Computed values

1. 4H-NbSe2, two-dimensional (2D) nanosheet, 1 layer: r²SCAN calculated band gap 0.0 eV [observed: bulk NbSe2 (P-6m2): band gap = 0 eV (a metal, no gap)]
2. CdSnAs2 (R-3m, No. 166), point defect Al_{Cd}, 1 in 7: PBEsol lattice constant a 3.977 Å, lattice constant c 19.25 Å, mean distance from the doped site to its 6 nearest neighbours 2.666 Å, change in volume per atom -1.016 %